{"formula": "Cd3PbS4", "sg": "#221", "xc": "DFT-HSE06", "remark": "doubtful: it includes the strain energy of another functional's geometry", "formation energy from the elements [eV/atom]": -0.53}
{"formula": "Mg6ZrS8", "sg": "#139", "case": "Sb_S (6-fold site), 1-in-16 replacement", "xc": "DFT-r2SCAN", "remark": "doubtful", "net spin magnetisation per cell [μ_B]": 0.352, "maximum spin magnetic moment on a single atom [μ_B]": 0.095}
{"formula": "(11-20) Hf4ZnAlN2 surface", "sg": "#187", "case": "8.0 Å slab", "xc": "DFT-r2SCAN", "theoretical energy band gap [eV]": 0.00}
{"formula": "PbO", "sg": "P212121", "case": "(010) surface, 8.2 Å film", "xc": "DFT-r2SCAN", "ionisation energy [eV]": 4.60}
{"formula": "Sc2FeC2", "sg": "#12", "xc": "DFT-r2SCAN", "smallest interatomic separation [angstrom]": 1.858}
{"formula": "BiSbOS2", "sg": "#36", "xc": "AM05", "theoretical energy band gap [eV]": 0.90}
{"formula": "YAg5Al7", "sg": "#5", "case": "Al_Ag^{0} (next to 4 Ag and 6 Al), 26-atom host supercell, chemical potentials taken from the elemental phases", "xc": "r2SCAN+rVV10+SOC", "remark": "doubtful: it includes the strain energy of another functional's geometry", "defect formation enthalpy ΔH_f [eV]": 0.32}
{"formula": "half-Heusler TiPtGe", "sg": "#216", "case": "Lu_Ti, 1-in-8 replacement", "xc": "B3PW91", "remark": "doubtful", "net spin magnetisation per cell [μ_B]": 0.250, "maximum spin magnetic moment on a single atom [μ_B]": 0.028}
{"formula": "ordered Mg0.2Cd0.8Se0.2Te0.8", "sg": "#8", "case": "S_Te (site 1 of 4), 1-in-12 replacement", "xc": "DFT-r2SCAN", "lattice parameter a [angstrom]": 15.02, "unit-cell parameter b [angstrom]": 4.536, "length of lattice vector c [angstrom]": 11.09, "⟨d_NN⟩ (dopant site, 4-fold coordination) [angstrom]": 2.585, "atomic volume change ΔΩ/Ω_0 [%]": -2.150}
{"formula": "Ta2NbW13", "sg": "#38", "xc": "MACE-MPA-0 (machine-learned potential)", "shear modulus (VRH average) [GPa]": 136.3, "VRH Young's modulus [GPa]": 361.5, "maximum phonon frequency at Γ (simulation cell) [cm⁻¹]": 242.2, "energy relative to the composition-weighted average of Ta3W13 and Nb3W13 in their Amm2 forms [meV/atom]": -0.869, "ν_H": 0.326, "v_L (polycrystal) [km s⁻¹]": 5.420}
{"formula": "NbPd", "case": "(100) thin film, thickness ≈ 9 Å, indices referred to the ordered cell", "xc": "DFT (LDA)", "D(E) averaged from about 0.2 eV below to about 0.2 eV above E_F [states/eV per atom]": 1.043}
{"formula": "B20 RuSi", "case": "W_Ru, 1-in-16 replacement", "xc": "B3PW91", "remark": "doubtful", "theoretical HOMO-LUMO energy gap ΔE_HL [eV]": 0.000, "net spin magnetisation per cell [μ_B]": 0.500, "maximum spin magnetic moment on a single atom [μ_B]": 0.191}
{"formula": "Ru2Cu7PtAl4", "sg": "Amm2", "xc": "DFT-HSE06", "theoretical energy band gap [eV]": 0.00}
{"formula": "NbCo4Ni", "sg": "#216", "case": "Hf_Nb, 1-in-4 replacement", "xc": "DFT-r2SCAN", "remark": "doubtful", "net spin magnetisation per cell [μ_B]": 25.25}
{"formula": "BaPt2Au3", "sg": "#191", "case": "v_Ba^{0}, 36 atoms per supercell", "xc": "rMS-RPBEl", "D(E) averaged from about 0.4 eV below to about 0.4 eV above E_F [states/eV per atom]": 0.497}
{"formula": "Ti8Al4C3N", "sg": "#10", "case": "v_Al^{0} (site 2 of 2), 32 atoms per supercell", "xc": "DFT (LDA)", "D(E) averaged from about 0.4 eV below to about 0.4 eV above E_F [states/eV per atom]": 0.532}
{"formula": "Cs3RhF6", "sg": "R-3", "case": "neutral Rh interstitial, 30-atom cell", "xc": "DFT-HSE06", "theoretical max. energy gap near E_F [eV]": 1.504, "theoretical HOMO-LUMO energy gap ΔE_HL [eV]": 1.504, "net spin magnetisation per cell [μ_B]": 1, "maximum spin magnetic moment on a single atom [μ_B]": 0.971}
{"formula": "ordered TiTa0.5Nb0.5C", "sg": "#156", "case": "v_Nb^{0} (site 1 of 2), 48-atom host supercell, chemical potentials taken from the elemental phases", "xc": "PET-OMAD-S (machine-learned potential)", "defect formation enthalpy ΔH_f [eV]": 4.89}
{"formula": "CaMgSbI", "sg": "#166", "case": "ultrathin sheet, 2 layers thick", "xc": "DFT (LDA)", "theoretical energy band gap [eV]": 1.42}
{"formula": "Nb2Pt9Au", "sg": "#123", "case": "v_Pt^{0} (site 1 of 4), 24-atom host supercell, chemical potentials taken from the elemental phases", "xc": "rev-vdW-DF2", "remark": "doubtful: it includes the strain energy of another functional's geometry", "defect formation enthalpy ΔH_f [eV]": 1.30}
{"formula": "HfRuCo2B", "sg": "#10", "xc": "DFT-PBEsol", "remark": "doubtful: the average over energy may be far from the value at the Fermi level itself, and can even change the other way", "D(E) averaged from about 0.4 eV below to about 0.4 eV above E_F [states/eV per atom]": 0.507, "electron spin polarization in an energy window around E_F [%]": -24.10}
{"formula": "Y8Bi3SbTe4", "sg": "#166", "case": "B_i^{0}, 32 atoms per supercell", "xc": "DFT (LDA)", "D(E) averaged from about 0.4 eV below to about 0.4 eV above E_F [states/eV per atom]": 0.406}
{"formula": "pyroxene CaZnGe2O6", "experiment": "volume 12.01 Å³/atom (298 K, diffraction)", "xc": "DFT-r2SCAN", "volume [Å^3/atom]": 11.9}
{"formula": "(110) Y3ScIr4 surface", "sg": "#123", "case": "9.3 Å slab", "xc": "DFT-r2SCAN", "⟨d_NN⟩ [angstrom]": 2.808, "film thickness t from the outermost nuclear positions [angstrom]": 7.459, "smallest interatomic separation [angstrom]": 2.657}